{"formula": "WRu4NiAl2", "sg": "No. 166", "xc": "DFT-r2SCAN", "a [angstrom]": 4.251, "unit cell dimension c [angstrom]": 20.62, "density [g/cc]": 10.82, "mean distance to the closest neighbouring atom [angstrom]": 2.552, "shortest bond length from Ru to its first coordination sphere [angstrom]": 2.527, "largest Ru–ligand distance in the first coordination shell [angstrom]": 2.992}
{"formula": "Hf2Ag2ZnF14", "sg": "No. 12", "xc": "SevenNet-l3i5 (machine-learned potential)", "formation energy [eV atom⁻¹]": -2.79}
{"formula": "Co2TaSi2", "sg": "No. 139", "case": "biaxial ε∥ = -1.2%, (100) plane", "xc": "DFT-r2SCAN", "unit cell dimension c [angstrom]": 9.549, "density [g/cc]": 9.593, "mean distance to the closest neighbouring atom [angstrom]": 2.301, "shortest bond length from Ta to its first coordination sphere [angstrom]": 2.779, "largest Ta–ligand distance in the first coordination shell [angstrom]": 3.012, "(100) out-of-plane strain [%]": 1.034}
{"formula": "CoRuNiSi6", "sg": "No. 156", "xc": "DFT-r2SCAN", "formation energy [eV atom⁻¹]": -0.36}
{"formula": "ordered W0.5Mo0.5S2", "sg": "No. 187", "xc": "PET-OMAD-S (machine-learned potential)", "remark": "doubtful: it includes the strain energy of another functional's geometry", "formation energy [eV atom⁻¹]": -0.94}
{"formula": "HfFe2", "sg": "No. 227", "case": "spin arrangement: tetrahedral", "xc": "DFT-PBEsol", "density of states N(E) averaged over approximately EF ± 0.2 eV [states/eV per atom]": 1.210, "largest local magnetic moment (spin contribution) [μB]": 1.006, "ΔE vs. the FM-start solution [meV per Fe atom]": 104.2}
{"formula": "Hf4N3", "sg": "R-3m", "case": "-1.5% biaxial strain in the (0001) plane", "xc": "DFT-PBEsol", "density of states N(E) averaged over approximately EF ± 0.2 eV [states/eV per atom]": 0.451, "E(ε) − E(0) [meV/atom]": 9.336, "average in-plane stress (σxx + σyy)/2 (tensile > 0) [GPa]": -7.644}
{"formula": "Ti3Ni4", "sg": "No. 139", "xc": "PET-OMat-S (machine-learned potential)", "modulus of rigidity (Hill average) [GPa]": 55.43, "Young's modulus (Voigt–Reuss–Hill average) [GPa]": 148.3, "second-order elastic constant C11 [GPa]": 191.2, "second-order elastic constant C12 [GPa]": 148.5, "second-order elastic constant C13 [GPa]": 110.5, "second-order elastic constant C33 [GPa]": 250.0}
{"formula": "Cs2Ag2ZrSe4", "sg": "No. 21", "xc": "DFT-r2SCAN", "calculated energy gap [eV]": 2.28}
{"formula": "Zr3P", "sg": "No. 82", "xc": "DFT-PBEsol", "density of states N(E) averaged over approximately EF ± 0.4 eV [states/eV per atom]": 0.860}
{"formula": "Fe6ZrGe4", "sg": "R-3m", "case": "spins parallel", "xc": "DFT-PBEsol", "net magnetic moment μ [μ_B/atom]": 0.93}
{"formula": "BeTl2SiTe4", "sg": "No. 42", "xc": "DFT-HSE06", "calculated lowest direct bandgap [eV]": 0.705}
{"formula": "AgCo2SbTe4", "sg": "No. 121", "xc": "DFT-PBEsol", "remark": "without LO-TO splitting", "maximum zone-center phonon frequency (no LO-TO splitting) [cm-1]": 260}
{"formula": "HfSn7B4N4", "sg": "Cm", "xc": "DFT-HSE06", "remark": "doubtful: it includes the strain energy of another functional's geometry", "formation energy [eV atom⁻¹]": 0.30}
{"formula": "Co2Pb3", "sg": "No. 164", "xc": "GAM", "remark": "doubtful: it relaxed to a cell whose proportions differ from the given one's by over 8%", "calculated energy gap [eV]": 0.00}
{"formula": "HfAg", "sg": "No. 129", "case": "under +2.25% shear between [100] and [001]", "xc": "DFT-r2SCAN", "mean distance to the closest neighbouring atom [angstrom]": 2.852, "shortest bond length from Ag to its first coordination sphere [angstrom]": 2.827, "largest Ag–ligand distance in the first coordination shell [angstrom]": 3.465}
{"formula": "Nb6MnAl", "sg": "No. 200", "xc": "DFT-PBEsol", "density of states N(E) averaged over approximately EF ± 0.2 eV [states/eV per atom]": 0.683, "modulus of rigidity (Hill average) [GPa]": 79.92, "Young's modulus (Voigt–Reuss–Hill average) [GPa]": 210.4, "second-order elastic constant C11 [GPa]": 363.3, "second-order elastic constant C12 [GPa]": 104.8, "second-order elastic constant C44 [GPa]": 57.32}
{"formula": "SrGeN2O8", "sg": "C2/m", "xc": "DFT-r2SCAN", "CBM effective mass [mₑ]": 0.65}
{"formula": "CsCdIrCl6", "sg": "P312", "xc": "HSEsol", "remark": "doubtful", "mh* (harmonic average over directions) [mₑ]": 2.691}
{"formula": "V2Se5", "sg": "No. 59", "xc": "HSE06+D3(BJ)", "CBM effective mass [mₑ]": 0.84}
{"formula": "HfCuIn", "sg": "P-62m", "xc": "DFT-r2SCAN", "a [angstrom]": 6.805, "unit cell dimension c [angstrom]": 4.034, "density [g/cc]": 10.99, "mean distance to the closest neighbouring atom [angstrom]": 2.678, "shortest bond length from Hf to its first coordination sphere [angstrom]": 2.857, "largest Hf–ligand distance in the first coordination shell [angstrom]": 3.531}
{"formula": "AuSbO2", "sg": "No. 166", "case": "biaxial ε∥ = -3%, (0001) plane", "xc": "DFT-HSE06", "volume [Å^3/atom]": 16.6}
{"formula": "KCN (potassium cyanide)", "sg": "No. 160", "xc": "TPSS", "remark": "doubtful", "CBM effective mass [mₑ]": 1.01}
{"formula": "Cu2GeTe3 (copper germanium telluride)", "sg": "No. 71", "xc": "PET-MAD-S 1.6 (machine-learned potential)", "remark": "without LO-TO splitting", "maximum zone-center phonon frequency (no LO-TO splitting) [cm-1]": 134}
{"formula": "Ti4CoNiAl5", "sg": "No. 6", "case": "biaxial ε∥ = -1%, (010) plane", "xc": "DFT-HSE06", "calculated energy gap [eV]": 0.00}
{"formula": "velikite (Cu2HgSnS4)", "xc": "DFT-HSE06", "calculated lowest direct bandgap [eV]": 0.746, "experimental value": "optical gap 0.9 eV (at an unstated temperature)"}
{"formula": "VFe", "sg": "No. 74", "xc": "DFT-r2SCAN", "remark": "doubtful", "volume [Å^3/atom]": 12.4, "experimental value": "VFe (Pm-3m): volume 12.32 Å³/atom (diffraction)"}
{"formula": "TiPt2S3Se3", "sg": "P3m1", "xc": "rev-vdW-DF2", "volume [Å^3/atom]": 20.3}
{"formula": "W5MoN6", "sg": "No. 156", "case": "biaxial ε∥ = -1%, (0001) plane", "xc": "DFT-r2SCAN", "density of states N(E) averaged over approximately EF ± 0.4 eV [states/eV per atom]": 0.634, "E(ε) − E(0) [meV/atom]": 3.395, "average in-plane stress (σxx + σyy)/2 (tensile > 0) [GPa]": -4.773}
{"formula": "Hf2CrN", "sg": "No. 194", "xc": "DFT-HSE06", "remark": "not the ground state", "density of states N(E) averaged over approximately EF ± 0.2 eV [states/eV per atom]": 0.418, "spin polarisation of the electronic states near the Fermi level [%]": 7.93, "largest local magnetic moment (spin contribution) [μB]": 3.508}
{"formula": "HfNiGe", "sg": "No. 11", "xc": "DFT-PBEsol", "remark": "doubtful: the average over energy may be far from the value at the Fermi level itself, and can even change the other way", "density of states N(E) averaged over approximately EF ± 0.4 eV [states/eV per atom]": 0.372}
{"formula": "Cs2AuH5", "sg": "I4mm", "case": "-3% biaxial strain in the (001) plane, other dimensions held", "xc": "DFT-HSE06", "calculated lowest direct bandgap [eV]": 2.208, "mh* (harmonic average over directions) [mₑ]": 1.284, "E(ε) − E(0) [meV/atom]": 3.459, "average in-plane stress (σxx + σyy)/2 (tensile > 0) [GPa]": -0.833}